Calculations on tetragonal BiOBr (P4/nmm) with revPBE+D3 yield a lattice parameter along the a axis of 3.939 Å and a c lattice constant of 7.952 Å. In experiments on it, a = 3.925 Å (powder).
With rev-vdW-DF2, we obtain for scacchite (manganese(II) chloride) a lattice parameter along the a axis of 3.654 Å and a c lattice constant of 17.501 Å. Experiment gives it a = 3.711, c = 17.59 Å (scacchite, 298 K, X-ray diffraction).
Calculations on orthorhombic strontium hydride with r²SCAN+rVV10 yield a lattice parameter along the a axis of 6.311 Å, a unit-cell parameter b of 3.826 Å and a c lattice constant of 7.274 Å. In the lab, it shows a = 6.361, b = 3.857, c = 7.303 Å (293 K, diffraction, on the paper's own axes).
With BEEF-vdW, we obtain for CsGeB₃O₇ (Pna2₁) a theoretical electronic band gap of 4.60 eV. Experimentally, it has a band gap of 5.76 eV.
Calculations on potassium tetracyanozincate (Fd-3m) with r2SCAN meta-GGA yield a formation enthalpy of -0.20 eV atom⁻¹. As measured, it has a formation enthalpy of -100 kJ/mol (298 K).
With AM05, we obtain for YbAgGe (P-62m) a formation enthalpy of -0.54 eV atom⁻¹.
Calculations on β-triniobium octabromide with PBE0 yield a formation enthalpy of -1.12 eV atom⁻¹.
With HSE06 hybrid DFT, we obtain for inverse spinel magnesium ferrite (Imma) (on the r2SCAN+U structure) (remark: on the structure from r²SCAN+U) a high-frequency dielectric constant of 4.67.
Calculations on tantalum tetrachloride (C2/m) with HSEsol yield a theoretical smallest direct gap of 2.20 eV.
Calculations on Pd2HfIn (Fm-3m) with vdW-DF3-opt2 yield a lattice parameter along the a axis of 6.539 Å. Experiment gives Pd2HfIn (Fm-3m) a = 6.534 Å (polycrystal, powder X-ray diffraction).
Calculations on Pd₂EuSi₂ (I4/mmm) with DFT (PBEsol) (remark: without LO-TO splitting) yield a highest-frequency Γ mode without LO–TO splitting of 374 cm^-1. When it is measured, the highest zone-centre phonon is 339 cm⁻¹ (tetragonal ThCr2Si2-type, single crystal, 300 K, Raman scattering).
Calculations on monoclinic Cu2GeS3 (Cc) with optB86b-vdW yield a lattice parameter along the a axis of 6.445 Å, a unit-cell parameter b of 11.248 Å, a c lattice constant of 6.481 Å and a lattice angle β of 109.06 deg. Experiment gives it a = 6.449, b = 11.319, c = 6.428 Å (on the paper's own axes).
Calculations on Th₂Se₅ (Pbcn) with r²SCAN+rVV10 yield a cohesive energy of 5.54 eV atom⁻¹.
Calculations on Ga₄Pb₄GeS₁₂ (P-42₁c) with LAK yield a formation enthalpy of -0.80 eV atom⁻¹.
With rVV10, we obtain for dysprosium vanadate (I4₁/amd) an average volume per atom of 13.7 Å^3/atom. When it is measured, the volume is 13.42 Å³/atom (diffraction).
Calculations on hexagonal lutetium manganite (P6₃cm) with AM05 yield an orientation-averaged shear modulus G of 76.1 GPa, a polycrystalline Young's modulus E of 198 GPa, a ν (polycrystalline) of 0.303, a C11 of 228 GPa, a C12 of 115 GPa and a C13 of 128 GPa.
Calculations on ZnY₂BaO₅ (Pnma) with revPBE yield a lattice parameter along the a axis of 12.492 Å, a unit-cell parameter b of 5.785 Å and a c lattice constant of 7.200 Å. When it is measured, a = 12.324, b = 5.706, c = 7.068 Å (diffraction, on the paper's own axes).
With r2SCAN meta-GGA, we obtain for Heusler SnMnRh₂ a m_spin(Rh) of 0.52 μ_B and a m_spin(Mn) of 4.01 μ_B.
Calculations on hexagonal niobium disilicide with r²SCAN+rVV10 yield a formation enthalpy of -0.56 eV atom⁻¹. As measured, NbSi2 (P6222) has a formation enthalpy of -138.1 kJ/mol (hexagonal, 298 K).
Calculations on InZr₂C MAX phase with DFT (PBEsol) yield an average volume per atom of 17.9 Å^3/atom.
With optB86b-vdW, we obtain for CdTl₄I₆ (P4/mnc) a lattice parameter along the a axis of 9.143 Å and a c lattice constant of 9.655 Å. Measurements on it find a = 9.232, c = 9.601 Å (293 K, diffraction).
With optB88-vdW, we obtain for RhPb (P6/mmm) a lattice parameter along the a axis of 5.758 Å and a c lattice constant of 4.511 Å. Experiment gives it a = 5.678, c = 4.428 Å (diffraction).
With HSE06 hybrid DFT, we obtain for InVO4 (Cmcm) a compression modulus of 90 GPa. In experiments on InVO4 (Cmcm), the bulk modulus is 69 GPa (CrVO4-type).
With r²SCANh, we obtain for chalcopyrite CdGeAs2 (I-42d) a lattice parameter along the a axis of 5.966 Å and a c lattice constant of 11.260 Å. As measured, CdGeAs2 (I-42d) has a = 5.943 Å.